First-principles data

In2Ga4PAs5 in Pmm2, -1.2% uniaxial strain along [001] | DFT (r2SCAN) | volume 24.0 Å3/atom
CsHgInI6 in P312 | DFT (r2SCAN) | volume 49.8 Å3/atom
α-Ti in #194, +1.2% isotropic strain within the (10-10) plane | DFT (r2SCAN) | volume 17.5 Å3/atom; vs observed: unstrained Ti (P63/mmc): volume = 17.64 Å³/atom (diffraction)
InN in F-43m, -4.5% biaxial strain in the (110) plane | hybrid DFT (HSE06) | volume 14.6 Å3/atom; vs observed: unstrained InN (P63mc): volume = 15.39 Å³/atom (diffraction)
Ba2CaSnSe2S2 in P2/m | DFT (PBEsol) | volume 28.9 Å3/atom
VTe2 in #160 | BEEF-vdW | volume 27.4 Å3/atom; vs observed: VTe2 (C2/m): volume = 24.47 Å³/atom (diffraction)
Cs2TeO4 in #139 | DFT (r2SCAN) | volume 18.2 Å3/atom
Mn2FeSn3 in #65 | DFT (r2SCAN) (remark: doubtful) | volume 19.5 Å3/atom
ordered CuGa0.5Al0.5Te2 in #82 | PET-OMAD-S+D3(BJ) (machine-learned potential) | volume 26.0 Å3/atom
MgIn3 in #139 | AM05 | volume 24.2 Å3/atom
LuCuSe2 in #166 | DFT (r2SCAN) | volume 27.4 Å3/atom
Ti3InB in Pm-3m | optB88-vdW | volume 16.2 Å3/atom
Ga3TeSe2 in #8, +1% isotropic strain within the (001) plane | HSE06+D3(BJ) | volume 25.8 Å3/atom
Nb5Bi in #65 | DFT (r2SCAN) | volume 19.0 Å3/atom
CoPd3 in #123, +1% isotropic strain within the (001) plane | DFT (PBEsol) | volume 13.7 Å3/atom
ordered YInSe1.5S1.5 in #8 | HSE06+D3(BJ) | volume 25.9 Å3/atom
B20 PtAl in P213, +1.2% uniaxial strain along [111] | MACE-MPA-0 (machine-learned potential) | volume 14.7 Å3/atom
Pb2SnSeTe2 in #44 | DFT (PBEsol) | volume 30.9 Å3/atom
NaKSeO4 in #82 | hybrid DFT (HSE06) | volume 20.8 Å3/atom
In2Ga2N3Sb in #160, external pressure of 16 GPa | DFT (r2SCAN) | volume 15.1 Å3/atom
Li2SnI4 in C2/m | DFT (PBEsol) | volume 34.9 Å3/atom
CuGeAsTe in #160 | DFT (r2SCAN) | volume 24.5 Å3/atom
Au2SiTe3 in Cmc21 | r2SCAN+D3(BJ) | volume 30.1 Å3/atom
Cd5ZnS5Te in #8 | DFT (r2SCAN) | volume 23.5 Å3/atom